Calculated properties

| Crystal | Symmetry | Functional | Remark | Formation enthalpy [eV/atom] | measured |
|---|---|---|---|---|---|
| Sb4As3Br3 | C2/m | PET-OMAD-S (machine-learned potential) | doubtful: it includes the strain energy of another functional's geometry | -0.2 | - |
| GaPO4 | I-4 | MACE-MPA-0+D3(BJ) (machine-learned potential) | - | -2.3 | GaPO4 (trigonal, P3121): formation enthalpy = -1413 kJ/mol |
| IrSr3NaO6 | R-3c | PW91 | doubtful: it includes the strain energy of another functional's geometry | -2.2 | - |
| TiHfPbSrO6 | I-4 | LDA | - | -3.2 | - |
| K4MnZnTe4 | I222 | PBE | - | -0.8 | - |
| In2GaScO6 | R3 | PBE | - | -2.0 | - |
| ordered Hf0.5Ti0.5O2 | P2_12_12 | MACE-MPA-0 (machine-learned potential) | - | -3.4 | HfTiO4 (orthorhombic alpha-PbO2 type, disordered, Pbcn): formation enthalpy = -2034 kJ/mol (powder, 298 K, oxide-melt solution calorimetry with tabulated oxide enthalpies) |
| AlScB2N4 | Pm | MACE-MPA-0 (machine-learned potential) | - | -1.0 | - |
| Mo2NbTaTi2Si12 | C2 | PET-OMAD-S (machine-learned potential) | - | -0.6 | - |
| Ga4TlRb3Se4Te4 | C222 | rSCAN | doubtful: it includes the strain energy of another functional's geometry | -0.8 | - |
| SnGeBi4S8 | C2/m | r²SCAN+rVV10 | doubtful: it includes the strain energy of another functional's geometry | -0.4 | - |
| Nb4C5 | I4/m | LDA | doubtful: it includes the strain energy of another functional's geometry | 0.0 | - |
| Cr3Ag3Se2STe3 | Cm | PBEsol | doubtful: it includes the strain energy of another functional's geometry | -0.2 | - |
| CdKCl3 | Pnma | PET-OMAD-S (machine-learned potential) | - | -1.5 | formation enthalpy = -844.7 kJ/mol (298 K, quoted from Glushko's handbook) |
| Si2CGe | R3m | r²SCAN | doubtful: it includes the strain energy of another functional's geometry | 0.4 | - |
| LiGeTaO5 | Pnma | PBE | - | -2.3 | - |